Calculated properties

When C12H16Cl4CuN2 [#15] is calculated with HSE06, the calculated band gap is 3.00 eV. When Ba2Ce3O8 [#12] is calculated with HSE06, the calculated band gap is 4.30 eV. We ran HSE06 on La6N4Te [#63] and found that its calculated band gap is 0.00 eV. When Li3CeSb2 [#164] is calculated with HSE06, the calculated band gap is 0.50 eV. When BaLa2PtTe5 [#127] is calculated with HSE06, the calculated band gap is 0.67 eV. When Nb2SiTe4 [#14] is calculated with r²SCAN+rVV10, the calculated band gap is 0.18 eV. Experimentally, Nb2SiTe4 (monoclinic layered, P21/c) has a band gap of 0.39 eV (77 K, scanning tunnelling spectroscopy). When La6P2OSe3 [#12] is calculated with HSE06, the calculated band gap is 0.00 eV. When C15H12ClFN2O5 [P-1] is calculated with HSE06, the calculated band gap is 3.09 eV. We ran HSE06 on NdTb3S6 [P21/m] (remark: 4f levels left out) and found that its calculated band gap is 1.81 eV. When AgPuO(PO4) [#15] is calculated with HSE06, the calculated band gap is 2.68 eV. We ran HSE06 on Hg3Bi4Sb2 [#2] and found that its calculated band gap is 0.00 eV. We ran r²SCAN+rVV10 on K3NaPa2Te6 [#12] and found that its calculated band gap is 0.92 eV.